DFT results

Calculations on ordered Sn₀.₅Ge₀.₅O (P4/nmm, no. 129) with rev-vdW-DF2 yield a lattice constant a of 3.730 Å, a lattice constant c of 9.224 Å, a density of 5.781 g/cm³ and a mean distance to the nearest neighbour of 2.165 Å. With PET-MAD-S 1.6 (machine-learned potential), we obtain for ordered Hf₀.₅Ti₀.₅N (P4/mmm, no. 123) (using the HfZrN₂ cell parameters) a shear modulus (Hill average) of 115.5 GPa, a Young's modulus (Hill average) of 280.8 GPa, an elastic constant C11 of 314.7 GPa, an elastic constant C12 of 102.0 GPa, an elastic constant C13 of 73.71 GPa and an elastic constant C33 of 354.0 GPa. With RPBE, we obtain for Ti3Nb3Al2C4 (P-3m1) (+1.5% biaxial strain in the (10-10) plane) a density of states within about 0.4 eV of the Fermi level of 0.327 states/eV per atom. With PBE, we obtain for Mg₂In₂O₅ (P6₃/mmc, no. 194) a volume of 13 Å³ per atom. Calculations on MgCaO2 (R-3m) (+2% biaxial strain in the (11-20) plane) with PBE+D3 yield a calculated band gap of 4.3 eV. Calculations on B2 MnZn (-0.8% biaxial strain parallel to (001)) with r2SCAN yield a density of states within about 0.4 eV of the Fermi level of 0.392 states/eV per atom, a largest spin moment on one atom of 3.822 μB, an energy relative to the unstrained cell of 0.013 meV/atom and a mean in-plane stress, positive in tension of -0.080 GPa. As measured, unstrained Mn0.50Zn0.50 (alloy, β1, CsCl type, Pm-3m) has an ordered moment of 3.4 μB (for Mn, canted, total Mn moment, neutron diffraction). With PBE+D3(BJ), we obtain for GaB₃N₂P₂ (Pmm2, no. 25) (remark: doubtful) a lattice constant b of 6.701 Å. Calculations on ZrTaVSi₆ (P2, no. 3) with PBEsol yield a density of states within about 0.2 eV of the Fermi level of 0.267 states/eV per atom. With PBEsol, we obtain for Cu₂CaSnSe₄ (I4̄2m, no. 121) a volume of 25 Å³ per atom. Calculations on periclase (MgO) (under uniaxial strain of +3% in the [111] direction, other dimensions fixed) with PBEsol yield a hole mass (harmonic mean over directions) of 0.838 m_e, an energy relative to the unstrained cell of 8.723 meV/atom and a uniaxial stress, positive in tension of 10.27 GPa. Calculations on bcc W with PBEsol yield an elastic constant C44 of 149.6 GPa. In the lab, W (Im-3m) shows a C44 of 151.4 GPa (single crystal). Calculations on Ga6SbBi5 (Pmm2) (+2.4% uniaxial strain along [100]) with PBEsol yield a volume of 31 Å³ per atom. With SevenNet-0 (machine-learned potential), we obtain for LaInPb (I4₁md, no. 109) a lowest optical phonon at the zone centre (negative if imaginary) of -42.55 cm⁻¹. With PET-OMAD-S (machine-learned potential), we obtain for MgZnSi2N4 (P21) (+0.75% biaxial strain in the (001) plane) an energy relative to the unstrained cell of 1.253 meV/atom and a mean in-plane stress, positive in tension of 2.543 GPa. Calculations on corundum-type In₂O₃ (R3̄c, no. 167) (+1% biaxial strain parallel to (0001)) with PBEsol yield a lattice constant a of 5.562 Å, a lattice constant c of 14.36 Å, a density of 7.188 g/cm³, a mean distance to the nearest neighbour of 2.138 Å, a shortest distance from In to its first shell of neighbours of 2.138 Å and a longest distance from In to its first shell of neighbours of 2.263 Å. In experiments on unstrained In2O3 (corundum type, R-3c), a = 5.49, c = 14.52 Å. In experiments on unstrained In2O3 (rhombohedral, R-3c), the density is 7.31 g/cm³ (calculated from the unit cell). With PBE, we obtain for Ga₂CO (P3m1, no. 156) a density of states within about 0.2 eV of the Fermi level of 0.128 states/eV per atom. With PW91, we obtain for ZrNiP (P-62m) a density of states within about 0.2 eV of the Fermi level of 0.744 states/eV per atom. With PBE, we obtain for β-LiRhO₂ a volume of 10 Å³ per atom. Calculations on ScIrSi3 (I4mm) (+1.5% uniaxial strain along [110]) with PET-OMat-S (machine-learned potential) yield a volume of 17 Å³ per atom. With rSCAN, we obtain for SnSi2O6 (C2) (remark: doubtful: it includes the strain energy of another functional's geometry) a formation energy of -2.4 eV per atom. Calculations on beta-GaS (P6₃/mmc, no. 194) with r2SCAN+D4 yield a calculated smallest direct gap of 2.274 eV. In the lab, it shows a smallest direct gap of 3.05 eV. With revPBE+D3(BJ), we obtain for hexagonal CdTe a calculated smallest direct gap of 0.929 eV. In experiments on CdTe (P63mc), the band gap is 1.47 eV (film, UV-Vis absorption). Calculations on In₆P₅As (C222, no. 21) (+2.4% biaxial strain parallel to (001)) with PBEsol (remark: doubtful: the gap is so narrow that the bands may be crossed or inverted) yield a calculated smallest direct gap of 0.136 eV. Calculations on V₅B₂Si T2 phase (under uniaxial strain of -2% in the [001] direction) with PBEsol yield a density of states within about 0.4 eV of the Fermi level of 0.479 states/eV per atom, an energy relative to the unstrained cell of 5.593 meV/atom and a uniaxial stress, positive in tension of -8.106 GPa.